First-principles data

In2GaN3 (P-3m1), at 15 GPa; PET-MAD-S 1.6 (machine-learned potential); volume: 10.8 Å³ per atom
BiNbO4 (I41/a); r²SCAN+rVV10; volume: 13.2 Å³ per atom; vs experiment: BiNbO4 (P-1): volume = 13.55 Å³/atom (diffraction)
PtRhAl₂ (I4̄m2, No. 119); r2SCAN meta-GGA; volume: 14.1 Å³ per atom
CoSi₂Al₆ (P6̄2m, No. 189); SevenNet-0 (machine-learned potential); volume: 15.3 Å³ per atom
TiAlAg₂ (Cmcm, No. 63); PET-OMat-S (machine-learned potential); volume: 16.9 Å³ per atom
Sb₄Se₃ (R3̄m, No. 166); DFT-LDA; volume: 26.6 Å³ per atom
BaRu₂Cd (R3̄m, No. 166); GGA-PBEsol; volume: 25.3 Å³ per atom
MgHfAuZn (F4̄3m, No. 216); r2SCAN meta-GGA; volume: 17.7 Å³ per atom
AgCr2BiF8 (I422); HSE06 hybrid DFT; volume: 14.4 Å³ per atom
PbMg₃SeTe₃ (P3m1, No. 156); r2SCAN meta-GGA; volume: 34.6 Å³ per atom
Mg2MoWSe8 (C2); rVV10; volume: 25.3 Å³ per atom
CoSi (Immm, No. 71); GGA-PBEsol; volume: 11.4 Å³ per atom
In6N2P3As (P3m1); GGA-PBEsol; volume: 22.3 Å³ per atom
CaLaAlSi (Amm2); HSE06 hybrid DFT; volume: 26.8 Å³ per atom
B4AsBi3 (I-42m); PET-OMAD-S (machine-learned potential); volume: 18.3 Å³ per atom
Ti₃TaNb₂W₃Al₃ (Imm2, No. 44), +1% (001) biaxial strain; HISS+SOC; volume: 16.4 Å³ per atom
CdInPSe (R3m, No. 160); SG4; volume: 26.6 Å³ per atom
Tl2CdZnF6 (P4/mmm); HSE06 hybrid DFT; volume: 16.2 Å³ per atom
NbRh (P2/m, No. 10), pressure: 12 GPa; PET-OMat-S (machine-learned potential); volume: 15.2 Å³ per atom; vs experiment: NbRh (P4/mmm) at ambient pressure: volume = 15.38 Å³/atom (diffraction)
LiNbO3-type MgTiO₃, -1% (101̄0) biaxial strain; optPBE-vdW; volume: 10.4 Å³ per atom; vs experiment: unstrained MgTiO3 (R-3): volume = 10.26 Å³/atom (diffraction)
ZrSnS₂Te₂ (P3m1, No. 156); HSE06+D3(BJ); volume: 25.2 Å³ per atom
Cr₅Cu (Cmmm, No. 65); r2SCAN meta-GGA; volume: 11.4 Å³ per atom
BeCd₂O₃ (Imm2, No. 44); HSE06 hybrid DFT; volume: 12.4 Å³ per atom
chalcopyrite CuTlTe₂; DFT-LDA; volume: 30.3 Å³ per atom